PbGeSi2O8 in P3m1 / HSE06@PBE / theoretical band gap 3.2 eV
Cu₂Co₃Ni₃ in P4mm / MACE-MPA-0 (machine-learned potential) / atomic volume 11 Å³/atom
barium ferroniobate in P4/mmm, at p = 7.5 GPa / DFT (LDA) / magnetic moment per atom 0.4 μB/atom
HfZr2VN4 in Pmm2 / DFT-PBE / maximum first-shell bond length around hafnium 2.258 angstrom
ScTi₃O₄ in Cmmm / rSCAN / density of states within about 0.2 eV of the Fermi energy 0.516 states/eV per atom
HoMn4Fe2Al6 in Immm / DFT-PBE / ΔEf -0.3 eV per atom
Ga₂NP in P3m1 / MACE-MPA-0 (machine-learned potential) / shear modulus (VRH average) 44.29 GPa / VRH-averaged elastic modulus E 112.7 GPa / C11 132.3 GPa / C12 47.50 GPa / C13 51.58 GPa / C33 182.6 GPa
PtIr₃Ge₄ in Pm / RPBE / density of states within about 0.2 eV of the Fermi energy 0.331 states/eV per atom
LaMnPO in P4/nmm, at p = 4 GPa / DFT-r2SCAN / theoretical band gap 0.9 eV; vs measured: LaMnPO (P4/nmm) at ambient pressure: band gap = 1.0 eV (295 K, infrared transmission)
CrNiSe₂ in P-3m1, -0.8% uniaxial strain parallel to [1-100] / DFT-PBE / density of states within about 0.2 eV of the Fermi energy 0.579 states/eV per atom / spin polarisation near the Fermi level 52.11 % / maximum spin magnetic moment on a single atom 2.755 μB
CdZnTe2 in R3m, at 1 GPa / DFT-PBEsol / atomic volume 30 Å³/atom
ordered Sn₀.₅Ge₀.₅ in C2/m, +1.5% (010) biaxial strain / rSCAN / density of states within about 0.2 eV of the Fermi energy 0.424 states/eV per atom
NbW₂ in P-3m1 / DFT-PBEsol / atomic volume 16 Å³/atom
InGaSSe in P-6m2, -3% uniaxial strain parallel to [1-100] / GW (G₀W₀@PBEsol) / theoretical band gap 1.5 eV
BaPbZr₂O₆ in P4/mmm, ε = -4.5% along [110], all other strain components zero / revPBE / reciprocal of the direction-averaged inverse hole effective mass 1.545 mₑ / energy relative to the unstrained structure 26.25 meV per atom / longitudinal stress in uniaxial tension (+) or compression (−) -12.90 GPa
NbTi₃O₈ in C2/m, +1.5% (001) biaxial strain / revPBE (remark: doubtful) / density of states within about 0.4 eV of the Fermi energy 0.376 states/eV per atom / spin polarisation near the Fermi level 14.95 %